Computed values

## Pt2Ir2SiGe3 (Pm, No. 6), at the lattice parameters of Pt2Ni2SiGe3
DFT (PBEsol) results
computed bandgap: 0.00 eV

## cubic BaZrO3 (Pm-3m), -1% uniaxial strain along [111]
HSE06@PBE results
computed bandgap: 4.91 eV
experimental value: unstrained BaZrO3 (Pm-3m): band gap = 4.93 eV (powder, diffuse reflectance)

## NaReO4 (I41/a)
mBJ results
effective mass of electrons: 6.09 m_0

## Zr6FeTe2 (P-62m, No. 189), +3% isotropic strain within the (0001) plane
vdW-DF-C09 results
computed bandgap: 0.00 eV

## lithium indate (P4/nmm, No. 129)
DFT-LDA results
VRH shear modulus G: 44.60 GPa
Hill Young's modulus EH: 118.8 GPa
C11: 174.0 GPa
C12: 65.32 GPa
C13: 86.68 GPa

## TiNbRu2 (P4/mmm)
DFT (PBEsol) results
remark: without LO-TO splitting
maximum zone-center phonon frequency (no LO-TO splitting): 297 1/cm

## Cs2LiInBr6 (P4/mmm, No. 123)
DFT (PBEsol) results
average volume per atom: 32.8 Å3/atom

## Ga2AlNP2 (Imm2, No. 44)
DFT (PBE) results
heat of formation: -0.44 eV atom⁻¹

## ScCd3Ag4 (Im-3m, No. 229)
revTPSS results
total DOS at the Fermi energy: 0.488 states/eV per atom

## Ga6AlInP8 (Pm, No. 6)
DFT (PBE) results
effective mass of electrons: 0.12 m_0

## LaYIn2O6 (P4/mmm)
r2SCAN meta-GGA results
effective mass of electrons: 0.71 m_0

## BaAl2PbO6 (P4/mmm)
DFT (PBEsol) results
N(E) within ~0.2 eV of EF: 0.547 states/eV per atom

## 1T-stannic selenide, [1-100]–[0001] shear strain: +3.6%
DFT-LDA results
computed bandgap: 0.45 eV
experimental value: unstrained SnSe2 (P-3m1): band gap = 1.0 eV

## Ti6CoCu (P-6m2, No. 187)
MACE-MPA-0 (machine-learned potential) results
remark: without LO-TO splitting
maximum zone-center phonon frequency (no LO-TO splitting): 245 1/cm

## TiSnS4 (P-6m2, No. 187)
r2SCAN+D3(BJ) results
ρ: 3.884 g/cm^3
mean nearest-neighbour (NN) spacing: 2.524 Å
unit cell dimension a: 3.464 Å
unit cell dimension c: 12.13 Å
average Ti-site bond length (6 nearest neighbors): 2.479 Å

## Ga2Al2SbAs3 (Cm), +0.75% biaxial strain in the (010) plane
HSE06@PBE results
computed minimum direct band gap: 1.060 eV